Computed values

Compound	Symmetry	Case	Functional	Remark	Result	experiment
Cd₃PSb	Pmm2, No. 25	biaxially strained by +1% in the (001) plane	PBEsol	-	longest distance from Cd to its first shell of neighbours 3.469 Å; strain normal to the (001) plane -1.094 %	-
CdGa2O4	I-4	-	MACE-MPA-0 (machine-learned potential)	without LO-TO splitting	top optical phonon 678 cm-1	-
cubic barium titanium oxide	Pm3̄m, No. 221	biaxially strained by -0.8% in the (001) plane	PBEsol	-	volume 12.5 Å³/atom	unstrained BaTiO3 (Pm-3m): volume 12.86 Å³/atom (diffraction)
vanadium niobium nitride (VNbN₂)	P3m1, No. 156	-	MACE-MPA-0 (machine-learned potential)	doubtful: it relaxed to a cell whose proportions differ from the given one's by over 8%; without LO-TO splitting	top optical phonon 489 cm-1	-
ordered MoSe₀.₅Te₁.₅	-	nanosheet, uniaxial ε = +0.5% along the shortest lattice translation	HSE06	doubtful	ionization energy 5.48 eV	-
magnesium copper oxide (MgCuO₂)	P6̄m2, No. 187	-	PBE	doubtful: the cell is unstable against strain in DFT	elastic constant C11 134.5 GPa; elastic constant C12 147.7 GPa; elastic constant C13 86.50 GPa; elastic constant C33 276.1 GPa; elastic constant C44 72.88 GPa	-
HgPbSSe	R3m, No. 160	-	LDA	-	mean electron mass 0.22 m_e	-
calcium strontium tin oxide (CaSrSn₂O₆)	P4/mmm, No. 123	at 12 gigapascals	HSE06@PBE	-	computed smallest direct gap 4.378 eV	-
magnesium titanium cobalt carbide (MgTiCo₆C₂)	P4/mmm, No. 123	+2% strain along [100], no Poisson relaxation	PBEsol	-	mean distance to the nearest neighbour 2.012 Å; shortest distance from Ti to its first shell of neighbours 2.548 Å; longest distance from Ti to its first shell of neighbours 2.650 Å	-
zinc bismuth titanium oxide (ZnBi₂TiO₆)	P4mm, No. 99	-	PBE+D3(BJ)	-	lattice constant a 5.265 Å; lattice constant c 4.893 Å; density 7.679 g/cm³; mean distance to the nearest neighbour 1.974 Å	-
tungsten molybdenum nitride (WMo₂N₃)	P6̄m2, No. 187	-	PET-MAD-S 1.6 (machine-learned potential)	-	energy of formation -0.44 eV/atom	-
BiMnO3	R3m	-	AM05	-	net moment 0.80 μB/atom	BiMnO3 (monoclinic distorted perovskite, C2/c): saturation moment per atom 0.784 μB (magnetization)
europium silver silicide (Eu₂Ag₃Si₅)	Ibam, No. 72	-	PBE+U	-	volume 20.1 Å³/atom	-
D022 niobium trialuminide	-	-	MACE-MPA-0 (machine-learned potential)	-	lowest optical phonon at the zone centre (negative if imaginary) 188.5 cm⁻¹	-
iron cobalt platinum boride (FeCoPt₂B₄)	Pm, No. 6	-	SevenNet-l3i5 (machine-learned potential)	doubtful: it relaxed to a cell whose proportions differ from the given one's by over 8%	lowest optical phonon at the zone centre (negative if imaginary) 61.05 cm⁻¹	-
1T-stannic selenide	-	+1% uniaxial deformation along [112̄0]	PBE+D3	-	volume 27.0 Å³/atom	unstrained SnSe2 (P-3m1): volume 25.74 Å³/atom (diffraction)
vanadium manganese carbide (VMnC)	I4̄m2, No. 119	-	PBEsol	-	volume 10.0 Å³/atom	-
bismuth indium selenide (BiInSe₃)	-	nanosheet, in-plane uniaxial ε = +3.6%, ⊥ shortest lattice translation	LDA	-	ionization energy 6.08 eV	-
Ga₂YBN₄	P3m1, No. 156	-	PBE	-	hole mass (harmonic mean over directions) 0.748 m_e	-
tausonite (strontium titanium oxide)	-	optimization started from an orthorhombic Pmmm cell	rigid-ion Morse (force field)	-	bulk modulus 169 GPa	bulk modulus 174 GPa (perovskite, isotropic aggregate)
ordered PtGe₀.₁₂₅Si₀.₈₇₅	Pm, No. 6	-	PBE	-	volume 15.6 Å³/atom	-
sodium lithium sulfide (Na₂LiS₃)	Amm2, No. 38	-	PBE	-	lattice constant a 5.245 Å; lattice constant b 12.94 Å; lattice constant c 7.468 Å; density 1.954 g/cm³; mean distance to the nearest neighbour 2.472 Å	-
NaSbTe₂	R3̄m, No. 166	-	LDA	doubtful: it includes the strain energy of another functional's geometry	energy relative to the P3m1 structure -178.8 meV/atom	-
intermetallic LaNi₂Sn₂	I4/mmm, No. 139	at 8 gigapascals	PBEsol	-	computed band gap 0.00 eV	-
MoS₂ (molybdenum(IV) sulfide)	R3̄m, No. 166	-	non-SCC DFTB+LJ (tight binding)	doubtful: it includes the strain energy of another functional's geometry	energy relative to the R3m structure 380.0 meV/atom	-
LiSbSe2	I41/amd	-	r²SCAN	-	volume 22.9 Å³/atom	-
AgLaSTe	P2₁/c, No. 14	biaxially strained by -0.8% in the (010) plane	MACE-MPA-0 (machine-learned potential)	-	energy relative to the unstrained cell 0.890 meV/atom; mean in-plane stress, positive in tension -0.702 GPa	-
Ti₄CaSrBa₂O₁₂	I4/mmm, No. 139	biaxially strained by -3% in the (110) plane, cell otherwise fixed	PET-OMAD-S (machine-learned potential)	-	energy relative to the unstrained cell 30.25 meV/atom; mean in-plane stress, positive in tension -14.40 GPa	-
ZrTiO4	I-4m2	-3% biaxial strain in the (001) plane, other dimensions held	PBEsol	-	lowest optical phonon at the zone centre (negative if imaginary) -47.43 cm⁻¹	-
osmium tin oxide (OsSnO)	Pmn2₁, No. 31	-	PBE	doubtful: it relaxed to a cell whose proportions differ from the given one's by over 8%	computed band gap 0.18 eV	-
merenskyite (palladium ditelluride)	-	+3.38% shear deformation between [11̄00] and [0001]	TPSS	-	density of states within about 0.2 eV of the Fermi level 0.481 states/eV per atom; energy relative to the unstrained cell 1.440 meV/atom; shear stress 0.605 GPa	-
CdZn3Te4	Cm	-	WC	-	volume 30.1 Å³/atom	-